ordered Sn0.5Si3.5Ge3C in Cm, P replacing C (4-fold site), 1 in 6
functional: DFT (PBEsol)
lattice constant a: 6.603 Å
unit cell dimension b: 3.811 Å
unit-cell edge length c: 24.91 Å
mean dopant–nearest-neighbour distance: 2.247 Å
volume change per atom: 2.063 %

B27 titanium monosilicide, Sb replacing Ti, 1 in 16
functional: TM
remark: doubtful: it includes the strain energy of another functional's geometry
ΔE_sub: 4.73 eV

Sr3ScIn12 in P4/mmm
functional: r2SCAN+SOC
electronic DOS in a window of about ±0.4 eV centered on the Fermi energy: 0.490 states/eV per atom

TiAgCuAl9 in P4mm, neutral Ag-on-Al antisite defect (next to 8 Al and 4 Ti), 24-atom cell
functional: DFT (r2SCAN)
electronic DOS in a window of about ±0.4 eV centered on the Fermi energy: 0.416 states/eV per atom

CaMg2S3 in P-3m1, (11-20) surface, 9.4 Å film
functional: DFT (LDA)
conduction band minimum below the vacuum level: 3.17 eV

Ca5YAg3 in Amm2
functional: hybrid DFT (HSE06)
electronic DOS in a window of about ±0.4 eV centered on the Fermi energy: 0.615 states/eV per atom

SrGaAlSe4 in P4/nbm, (100) surface, 7.7 Å film
functional: HISS
ionization energy: 7.10 eV

MgCo2O3 in Immm
functional: hybrid DFT (HSE06)
remark: not the ground state
largest local magnetic moment (spin contribution): 2.700 Bohr magnetons

Ta2WS5Se in Cm, P replacing S (site 3 of 3), 1 in 20
functional: HSE06+D3(BJ)
ΔE_sub: 2.16 eV

ordered MoSi0.5Ge1.5 in Cm, neutral Si-site vacancy, 36-atom cell, from the pure elements
functional: r2SCAN+SOC
remark: doubtful: it includes the strain energy of another functional's geometry
defect formation energy: 2.24 eV

CdAt2 in P-3m1, sheet, 3 layers
functional: DFT (PBEsol)
calculated band gap Eg: 1.50 eV

BaCa2Br6 in P-31m
functional: HSEsol
calculated minimum vertical band gap: 5.749 eV

Zr3Fe2Rh, (110) surface slab, about 9 Å thick ({110} on the underlying cubic axes), with Ru for the outermost Fe
functional: hybrid DFT (HSE06)
remark: doubtful
electron work function: 4.32 eV

FrCdI3 in C2/m, (001) surface, 18.2 Å film
functional: DFT (r2SCAN)
surface energy per unit area: 0.06 J/m²

Al2SiS in I-42d, Se replacing S, 6.25% Se
functional: hybrid DFT (HSE06)
calculated largest energy gap near the Fermi level: 1.744 eV
calculated E_LUMO − E_HOMO: 1.744 eV

W2N in P63/mmc, neutral N vacancy, 24-atom cell
functional: hybrid DFT (HSE06)
electronic DOS in a window of about ±0.4 eV centered on the Fermi energy: 0.495 states/eV per atom

Hf3Pt2PdZnIn2 in Cm, neutral native Zn interstitial, 27-atom cell
functional: HISS
electronic DOS in a window of about ±0.4 eV centered on the Fermi energy: 0.223 states/eV per atom

SrLaIr2Ga2 in P-3m1, (11-20) surface, 8.6 Å film
functional: DFT (LDA)
electronic DOS in a window of about ±0.2 eV centered on the Fermi energy: 0.588 states/eV per atom

HfSeH2 in R-3m, freestanding sheet, 1 layer
functional: rVV10
cleavage energy Ecl: 0.43 J/m²

spinel cadmium aluminate in Fd-3m
functional: DFT (PBEsol)
formation enthalpy: -2.51 eV/atom
experiment: formation enthalpy = -1917 kJ/mol, or -2.838 eV/atom (298 K, Kubaschewski's thermochemical tables)

UOs2Si2 in Fmmm, Sb substituting for Si, 1 in 16
functional: SevenNet-0 (machine-learned potential)
ΔE_sub: 1.70 eV

Bi4STe5 in P1, Ge substituting for Bi (site 4 of 4), 1 in 12
functional: HSE06+D3(BJ)
remark: doubtful: it includes the strain energy of another functional's geometry
ΔE_sub: 0.78 eV

ScNb2Al in P4/mmm, Zr substituting for Sc, 1 in 8
functional: hybrid DFT (HSE06)
electronic DOS in a window of about ±0.4 eV centered on the Fermi energy: 0.630 states/eV per atom

CaZn3In4N4 in I4mm
functional: AM05
remark: doubtful: it includes the strain energy of another functional's geometry
mixing energy relative to CaInN and ZnInN in the P4/nmm structure: 109.8 meV/atom

ordered Sn0.4Ge0.6S0.2Se0.8 in Cm, neutral Ge-site vacancy (site 3 of 3), 30-atom cell
functional: DFT (PBEsol)
average nearest-neighbor outward relaxation at the defect site: 0.079 Å
maximum change in position of a host atom: 0.207 Å

CmPd3, (111) surface slab, about 7 Å thick, with Hf for the outermost Cm
functional: DFT (PBEsol)
electron work function: 4.82 eV

ordered GeS0.5Se0.5 in Cm, neutral Ge-site vacancy (site 4 of 8), 48-atom cell
functional: vdW-DF2
calculated largest energy gap near the Fermi level: 0.441 eV
calculated E_LUMO − E_HOMO: 0.000 eV
experiment: undoped GeS0.5Se0.5 (alloy, Pnma): band gap = 1.38 eV (polarised absorption and photoreflectance)

LaIrAl6 in P4/mmm, neutral Ir-site vacancy, 32-atom cell
functional: vdW-DF-cx
electronic DOS in a window of about ±0.4 eV centered on the Fermi energy: 0.323 states/eV per atom

Zr3TiO8 in P-43m, Bi substituting for Ti, 1 in 4
functional: r2SCAN+D3(BJ)
total magnetization of the cell: 1 Bohr magnetons
largest local magnetic moment (spin contribution): 0.159 Bohr magnetons

K2LiAgTiS4 in P1
functional: M11
energy at which optical absorption first reaches 10 per micrometre: 5.859 eV
optical reflectance for 589 nm light: 8.196 %
optical constant n at 589 nm: 1.802
absorption index k at 589 nm: 0.000
optical constant n at 193 nm: 2.004
absorption index k at 193 nm: 0.030

alpha-GeTe in R3m, Mg substituting for Ge, 1 in 16
functional: hybrid DFT (HSE06)
remark: doubtful: it includes the strain energy of another functional's geometry
ΔE_sub: -1.61 eV

strontium hexafluorogermanate in Fm-3m, (110) surface, 14.9 Å film
functional: r2SCAN+SOC
conduction band minimum below the vacuum level: 2.54 eV